compound  symmetry  system  method  remark  VBM depth below vacuum [eV]  observed
γ-gallium(II) selenide  -  two-dimensional (2D) nanosheet, 1 layer  PBE+D4  -  5.85  GaSe (P-6m2): ionisation energy 5.4 eV (ultraviolet photoemission in ultrahigh vacuum)
WSSe  R3m, rhombohedral  two-dimensional (2D) nanosheet, 2 layers  RPBE  doubtful  4.16  -